Computed values

TaZrS3Te in P3m1, No. 156 by r²SCAN-L → density of states within about 0.2 eV of the Fermi level 0.598 states/eV per atom
zinc cadmium telluride (Zn5CdTe6) in P31m, No. 157 by PBEsol (remark: doubtful) → static permittivity 11.2
beryllium mercury zinc telluride (BeHg2Zn2Te5) in R3m, No. 160 by HSE06 → calculated smallest direct gap 1.133 eV
K2YO6I in Fm-3m, No. 225 by DD-PBE0 → calculated smallest direct gap 5.687 eV
yttrium pyrogermanate in C2/m, No. 12 by PBEsol (remark: without LO-TO splitting) → top optical phonon 933 cm-1
hafnium molybdenum titanium silicide (HfMoTi2Si4) in Pm, No. 6 by PBEsol → energy of formation -0.70 eV/atom
Sc3Bi2AgSe8 in R3m by MACE-MPA-0 (machine-learned potential) → volume 28.2 Å³/atom
Hf2GeN4 in I-42d, No. 122, +2.4% uniaxial strain along [001] by BEEF-vdW → energy relative to the unstrained cell 4.519 meV/atom, uniaxial stress, positive in tension 4.615 GPa
ordered Ge0.5Si0.5C in R3m, No. 160, at 10 GPa by PBEsol → volume 11.0 Å³/atom
ScZrIn intermetallic in I4mm, No. 107 by HSE06 → elastic Debye temperature 312.6 K
ordered Cs0.5Rb0.5NaTiO3 in Amm2, No. 38 by MACE-MPA-0 (machine-learned potential) → volume 16.1 Å³/atom
Na2ZnO2 in I4/mmm by LDA → mean electron mass 0.48 m_e
ordered Ba0.75Sr0.25O in Pm-3m, No. 221, +3% shear strain between [110] and [001] by r²SCAN+SOC → energy relative to the unstrained cell 2.175 meV/atom, shear stress 1.142 GPa
Y2CuIn intermetallic in Fm-3m, No. 225 by r2SCAN → calculated band gap 0.00 eV
Li3YSc2S3Te3 in P31m, No. 157, +1.6% biaxial strain in the (10-10) plane by HSE06 → volume 25.2 Å³/atom
PtAgCu2 in P2/m by EAM (force field) → shear modulus (Hill average) 42.50 GPa, Young's modulus (Hill average) 114.7 GPa, Poisson's ratio (Hill average) 0.350, longitudinal speed of sound in a polycrystal 3.751 km/s, transverse speed of sound in a polycrystal 1.802 km/s, elastic Debye temperature 252.5 K
ordered Al2Se1.5S1.5 in Cm, No. 8, -0.5% uniaxial strain along [001] by r²SCAN+D3(BJ) → lowest optical phonon at the zone centre (negative if imaginary) 55.04 cm⁻¹
ordered Hg0.2Zn0.8S0.2Se0.8 in I-4m2, No. 119 by r²SCAN+rVV10 → mean electron mass 0.11 m_e
distrontium cuprate in Immm, No. 71, +2% biaxial strain in the (010) plane by PET-OMAD-S (machine-learned potential) (remark: without LO-TO splitting) → top optical phonon 560 cm-1
lanthanum palladium antimonide (LaPdSb) in F-43m, No. 216, on the lattice of ErPdSb by PBEsol → mean distance to the nearest neighbour 2.820 Å, mean distance from the La site to its 4 nearest neighbours 2.820 Å
B1 cadmium selenide, -2.4% biaxial strain in the (110) plane by PBEsol → density of states within about 0.2 eV of the Fermi level 0.279 states/eV per atom, mean Fermi velocity 4.333 10⁵ m/s, energy relative to the unstrained cell 9.618 meV/atom, mean in-plane stress, positive in tension -3.014 GPa
silver gold selenide (Ag3AuSe2) in R32, No. 155 by LDA → volume 20.9 Å³/atom; vs expt.: Ag3AuSe2 (I4132): volume = 20.52 Å³/atom (diffraction)
beryllium zinc sulfide (BeZn3S4) in P-4m2, No. 115 by r²SCAN+D3(BJ) → static permittivity 8.2
zinc selenide in Cmc21, No. 36 by AM05+U → calculated band gap 1.58 eV; vs expt.: ZnSe (cubic (Td)): band gap = 2.82 eV (single crystal, direct)
Hf2ZrN in Cmmm by optB86b-vdW → energy of formation -1.06 eV/atom
ruthenium, +3% uniaxial strain along [11-20] by vdW-DF3-opt2 (remark: without LO-TO splitting) → top optical phonon 261 cm-1
CrMn2Si in Fm-3m by r2SCAN → density 7.390 g/cm³, mean distance to the nearest neighbour 2.402 Å, lattice constant a 5.548 Å, mean distance from the Cr site to its 8 nearest neighbours 2.402 Å
rubidium thallium indium chloride (RbTlIn2Cl4) in P2/m, No. 10 by evGW0@r²SCAN → calculated band gap 3.81 eV
zirconium tin sulfide (Zr2SnS6) in C2/m, No. 12 by rVV10 → volume 23.5 Å³/atom
dysprosium cobalt silicide (DyCoSi3) in I4mm, No. 107 by PBEsol+SOC → net moment 0.90 μB/atom
ordered In0.5Ga0.5As0.25P0.5Sb0.25 in P2, No. 3 by sX-LDA → mean electron mass 0.05 m_e
ordered NaSn0.5Ge0.5Cl3 in R3, No. 146 by PBEsol → mean electron mass 0.83 m_e